First-principles data

We ran PBEsol on ZrSc (Pmma) (1 + 1 superlattice) and found that its mean atomic volume is 22.7 Å3/atom.
When unstrained BaZnTe2O7 (Ama2) is measured, the volume is 14.12 Å³/atom (296 K, diffraction). We ran MACE-MPA-0 (machine-learned potential) on BaZnTe2O7 (Ama2) (-1% biaxial strain in the (001) plane) and found that its mean atomic volume is 14.8 Å3/atom.
When MgMn2Au3 (P4/mmm) is calculated with PBEsol (remark: not the ground state), the mean atomic volume is 16.2 Å3/atom.
When CsNaH2I4 (I422) is calculated with r²SCAN, the mean atomic volume is 37.6 Å3/atom.